According to PBE, Hg3Li (P63/mmc) has a N(E) within ~0.2 eV of EF of 0.294 states/eV per atom.

At the PET-OMAD-S (machine-learned potential) level, LuYIr6B4 (No. 191) shows a mean atomic volume of 13.1 Å3/atom.

According to MACE-MPA-0 (machine-learned potential), HfNb4C5 (No. 166) has a lowest zone-centre optic mode frequency (negative when imaginary) of 93.90 cm^-1.

According to rigid-ion Morse (force field), Ruddlesden-Popper Sr2ZrO4 (No. 139) (+2.4% biaxial strain in the (001) plane) has an E_strain of 16.06 meV atom⁻¹ and an average in-plane stress (σxx + σyy)/2 (tensile > 0) of 6.361 GPa.

Experimentally, HfO2 (tetragonal, P42/nmc) at ambient pressure has a density of 10.01 g/cm³ (theoretical density). At the r²SCAN level, HfO2 (Pca21) (at 2.5 GPa) shows a lattice parameter along the a axis of 5.203 Å, a lattice parameter b of 4.993 Å, a c-axis length of 5.018 Å, a crystal density of 10.72 g/cc, a mean nearest-neighbour distance of 2.048 Å and a min. O–1NN distance of 2.020 Å.

According to PET-MAD-S 1.6 (machine-learned potential), CsPbSnF5 (No. 69) has a mean atomic volume of 20.7 Å3/atom.

According to PET-OMat-S+D3(BJ) (machine-learned potential), MgZn5O6 (No. 156) (+3% uniaxial strain along [1-100]) has a mean atomic volume of 12.2 Å3/atom.

Measurements on ZrO2 (P42/nmc) find a static permittivity of 26 (tetragonal, ceramic, 298 K, at 100 kHz). According to PBE, tetragonal zirconia has a static dielectric constant ε0 of 92.2.

According to MACE-MPA-0 (machine-learned potential), PbVCO (P3m1) (+2.25% shear strain between [1-100] and [0001]) has an E_strain of 0.131 meV atom⁻¹ and a shear stress of 0.094 GPa.

According to r²SCAN, ZrSiC2 (P63mc) has an electron effective mass of 0.50 m0.

At the PET-MAD-S 1.6 (machine-learned potential) level, VWN2 (No. 44) (-3% uniaxial strain along [100]) shows a mean atomic volume of 9.2 Å3/atom.

According to PBE, CaMn2Ge2 (No. 139) has a heat of formation of -0.34 eV atom⁻¹.

At the PBEsol level, Hf3VAlSi3 (No. 6) (+1.2% uniaxial strain along [010]) shows a lattice parameter along the a axis of 5.192 Å, a lattice parameter b of 3.765 Å, a c-axis length of 6.679 Å, a crystal density of 8.877 g/cc, a mean nearest-neighbour distance of 2.545 Å and a min. V–1NN distance of 2.551 Å.

According to r²SCAN, AgGaSeS (No. 24) has a longest S bond length in the first coordination shell of 2.547 Å.

As measured, ZnP2O6 (Cc) has a = 7.635, b = 7.608, c = 16.335 Å (single crystal, 293 K, single-crystal X-ray diffraction, on the paper's own axes). As measured, unstrained ZnP2O6 (amorphous) has a density of 2.88 g/cm³ (melt-quenched glass). According to PBEsol, ZnP2O6 (Cc) (+1% uniaxial strain along [100]) has a lattice parameter along the a axis of 7.757 Å, a lattice parameter b of 7.649 Å, a c-axis length of 16.41 Å, a crystal density of 3.048 g/cc, a mean nearest-neighbour distance of 1.564 Å and a min. O–1NN distance of 1.489 Å.

According to PBEsol, Rh6PbGe (P-6m2) (+1.2% biaxial strain in the (0001) plane) has a N(E) within ~0.2 eV of EF of 0.882 states/eV per atom.

According to PBE, Mg3Y2In3 (No. 187) has a theoretical bandgap energy of 0.00 eV.

In experiments on InAs (F-43m), the volume is 27.79 Å³/atom (diffraction). At the PBEsol level, rock-salt indium arsenide shows a mean atomic volume of 22.6 Å3/atom.

At the PBE level, MgIn3 (No. 221) shows a heat of formation of -0.04 eV atom⁻¹.

At the HSEsol level, cubic perovskite rubidium lead bromide (at 2 GPa) shows a theoretical minimum direct band gap of 1.837 eV.

At the r²SCAN level, Cd3SSeTe (P3m1) (+3% biaxial strain in the (0001) plane, other dimensions held) shows an E_strain of 16.02 meV atom⁻¹ and an average in-plane stress (σxx + σyy)/2 (tensile > 0) of 2.964 GPa.

At the PBEsol level, potassium hexafluorohafnate (No. 15) (-1% biaxial strain in the (001) plane) (remark: doubtful) shows a hole effective mass mh* harmonically averaged over directions of 7.370 m0.

As measured, C (diamond, Fd-3m) at ambient pressure has an electron mass of 0.386 m_e (single crystal, conductivity, time-resolved cyclotron resonance). According to PBEsol+D3, lonsdaleite (carbon) (at 2 GPa) has an electron effective mass of 0.37 m0.

At the LDA level, CdCuO2 (No. 160) shows a net spin moment of 0.00 μB per atom.

According to PET-OMAD-S (machine-learned potential), Ti3WSi8 (Amm2) has a bulk modulus of 146 GPa.

When Mg0.2Zn0.8O (alloy, Fm-3m) is measured, the smallest direct gap is 4.73 eV (film, abstract says band gap). At the HSE06@PBE level, ordered Mg0.2Zn0.8O (No. 156) (+1% biaxial strain in the (0001) plane) shows a theoretical minimum direct band gap of 2.765 eV.

According to PBE, CoSnN2 (P3m1) has a crystal density of 6.544 g/cc, a mean nearest-neighbour distance of 2.007 Å, a lattice parameter along the a axis of 3.295 Å, a c-axis length of 5.551 Å and a ⟨dNN⟩ (Co site, 4-fold coordination) of 1.965 Å.

At the PBEsol level, CaPbHfTiO6 (No. 6) (at 3 GPa) (remark: doubtful: the cells may differ in a second way, such as a distortion that only some of them made, so their differences needn't come from the stated change) shows a mean atomic volume of 12.6 Å3/atom.

At the optB88-vdW level, Co3O4 (Fd-3m) (at 4.5 GPa) shows a net spin moment of 0.00 μB per atom.

According to PBE, ordered AuBr0.5I0.5 (No. 160) has a mean atomic volume of 32.8 Å3/atom.

According to r²SCAN, orthorhombic SRO (-1.2% biaxial strain in the (100) plane) has a longest Ru bond length in the first coordination shell of 1.994 Å and a strain perpendicular to the (100) plane of 1.557 %.

According to SevenNet-0 (machine-learned potential), BaSrNbTiO6 (No. 99) (+2.4% biaxial strain in the (001) plane) has a mean atomic volume of 13.8 Å3/atom.